In2GaSbAs2 (P3m1) was studied in PET-MAD-S 1.6 (machine-learned potential), where its bulk modulus equals 52 GPa.
rock-salt zirconium nitride (Fm-3m) was studied in optB88-vdW, where its density of states within about 0.2 eV of the Fermi energy equals 0.336 states/eV per atom, its avg. Fermi velocity vF equals 10.20 10⁵ m/s, its polycrystalline shear modulus in the Voigt-Reuss-Hill approximation equals 145.6 GPa, its modulus of elasticity (Hill average) equals 366.7 GPa, its elastic constant C11 equals 531.5 GPa and its elastic constant C12 equals 114.8 GPa. As measured, it has a shear modulus of 160 GPa, a Young's modulus of 500 GPa (cubic), a C11 of 471 GPa (295 K, neutron scattering) and a C12 of 88 GPa (rock salt).
TaN (tantalum nitride) (P-62m) was studied in DFT-PBEsol, where its unit-cell parameter a equals 5.181 angstrom, its unit-cell edge length c equals 2.894 angstrom, its ρ_calc equals 14.44 g/cm3 and its nearest-neighbor distance averaged over all atoms equals 2.077 angstrom. When it is measured, a = 5.191, c = 2.906 Å (ε, hexagonal) and the density is 14.36 g/cm³ (hexagonal, theoretical density).
RhRu2Ag (P3m1) was studied in AM05, where its atomic volume equals 14.2 Å³/atom.
Within PW91, KSbO2 (R-3m) is found to have a computed lowest direct band-gap energy E_dir of 1.440 eV.
Within LAK, Ba2AlTaO6 (barium aluminum tantalate) (P4/mmm) is found to have an atomic volume of 13.2 Å³/atom.
Within DFT-PBE, Cd3ZnO4 (C2/m) is found to have a computed energy gap of 0.00 eV. Measurements on Cd3ZnO4 (alloy, Fm-3m) find an optical gap of 2.8 eV.
Within DFT-r2SCAN, Hf3CN2 (P6322) is found to have an atomic volume of 11.8 Å³/atom.
Sn4Ge9Si3 (Cm) ((100) biaxial strain, ε = -2%) was studied in TPSS, where its atomic volume equals 24.9 Å³/atom.
Within DFT-PBEsol, Sc2MgCdGa2O8 (Pm) (remark: doubtful) is found to have a hole eff. mass (directional harmonic avg.) of 1.786 m_e.
TiTaMo4 (P2/m) (+1.5% biaxial strain parallel to (001), zero out-of-plane strain) was studied in LAK, where its density of states within about 0.2 eV of the Fermi energy equals 0.807 states/eV per atom.
Within DFT-PBE, TiNbC (P3m1) is found to have a unit-cell parameter a of 3.087 angstrom, a unit-cell edge length c of 4.941 angstrom, a ρ_calc of 6.222 g/cm3, a nearest-neighbor distance averaged over all atoms of 2.153 angstrom, a d_min(C–first shell) of 2.137 angstrom and a longest C–neighbour distance in the first coordination sphere of 2.186 angstrom.